First-principles data

Calculations on FeLi2O3 (Fdd2, no. 43) with r²SCAN+U yield a maximum local magnetic moment of 3.94 μ_B, a magnetization of 0.00 T and an energy gain of the FM state over the most stable alternative spin configuration of -8.5 meV per magnetic atom.
Calculations on Sn2Co3MnTi (R3m, no. 160) with r2SCAN yield a maximum local magnetic moment of 3.77 μ_B, a magnetization of 0.00 T, an unsigned degree of spin polarisation at EF of 0.0 % and an energy gain of the FM state over the most stable alternative spin configuration of -18 meV per magnetic atom.
With r²SCAN+rVV10, we obtain for Zn2MnAs2 (I-42m, no. 121) a maximum local magnetic moment of 4.16 μ_B, a magnetization of 0.00 T and an energy gain of the FM state over the most stable alternative spin configuration of -132 meV per magnetic atom.
Calculations on VTi2H7 (Cmcm, no. 63) with r2SCAN yield a maximum local magnetic moment of 0.69 μ_B, a magnetization of 0.14 T, an unsigned degree of spin polarisation at EF of 14 % and an energy gain of the FM state over the most stable alternative spin configuration of 14.7 meV per magnetic atom.
Calculations on NiZnF4 (Cmmm, no. 65) with r²SCAN+U yield a maximum local magnetic moment of 1.75 μ_B, a magnetization of 0.00 T and an energy gain of the FM state over the most stable alternative spin configuration of -1 meV per magnetic atom.
With r²SCAN+U, we obtain for PtNiRb2F6 (P4/mmm, no. 123) a maximum local magnetic moment of 1.70 μ_B and a magnetization of 0.00 T.
With r²SCAN+U, we obtain for Fe2CoCs2O6 (I-42d, no. 122) a maximum local magnetic moment of 3.58 μ_B, a magnetization of 0.00 T and an energy gain of the FM state over the most stable alternative spin configuration of -526 meV per magnetic atom.
Calculations on orthorhombic FeYO3 with PBE yield a maximum local magnetic moment of 3.54 μ_B, a magnetization of 0.00 T and an energy gain of the FM state over the most stable alternative spin configuration of -185 meV per magnetic atom. In the lab, FeYO3 (Pnma) shows a saturation magnetisation of 0.0106 T (orthorhombic perovskite, 293 K, canted magnetic structure).
Calculations on Ca3Mn3SnGe2 (P4/nmm) with r²SCAN+rVV10 yield a maximum local magnetic moment of 3.95 μ_B, a magnetization of 0.00 T and an energy gain of the FM state over the most stable alternative spin configuration of -285 meV per magnetic atom.
Calculations on CoVNb2 (P-6m2, no. 187) with r2SCAN yield a maximum local magnetic moment of 1.23 μ_B, a magnetization of 0.00 T, an unsigned degree of spin polarisation at EF of 0.0 % and an energy gain of the FM state over the most stable alternative spin configuration of -13.3 meV per magnetic atom.
With r²SCAN+rVV10, we obtain for Hg13Mn3S4 (C2/m, no. 12) a maximum local magnetic moment of 4.19 μ_B, a magnetization of 0.00 T, an unsigned degree of spin polarisation at EF of 0.0 % and an energy gain of the FM state over the most stable alternative spin configuration of -21 meV per magnetic atom.
With r2SCAN, we obtain for ScNiO3 (R3, no. 146) a maximum local magnetic moment of 1.44 μ_B, a magnetization of 0.23 T and an energy gain of the FM state over the most stable alternative spin configuration of 9 meV per magnetic atom.
With PBE, we obtain for ZrF3 (Pm-3m, no. 221) a maximum local magnetic moment of 0.46 μ_B, a magnetization of 0.15 T, an unsigned degree of spin polarisation at EF of 100 % and an energy gain of the FM state over the most stable alternative spin configuration of 15 meV per magnetic atom.
Calculations on Pa2NTe2 (P-3m1) with vdW-DF-cx (remark: the magnetic order is undecided) yield a maximum local magnetic moment of 0.23 μ_B, a magnetization of 0.07 T, an unsigned degree of spin polarisation at EF of 23 % and an energy gain of the FM state over the most stable alternative spin configuration of 0.0 meV per magnetic atom.
Calculations on MnLi2O3 (R-3m, no. 166) with r²SCAN+U yield a maximum local magnetic moment of 2.60 μ_B, a magnetization of 0.52 T and an energy gain of the FM state over the most stable alternative spin configuration of 2.4 meV per magnetic atom. Measurements on MnLi2O3 (C2/m) find an ordered moment of 2.29 μB (for Mn, roughly, at 10 K, by neutron diffraction, on a single crystal).
Calculations on CuEu2LiGe2 (Imm2, no. 44) with PBE yield a maximum local magnetic moment of 6.71 μ_B, a magnetization of 0.00 T, an unsigned degree of spin polarisation at EF of 0.0 % and an energy gain of the FM state over the most stable alternative spin configuration of -15 meV per magnetic atom.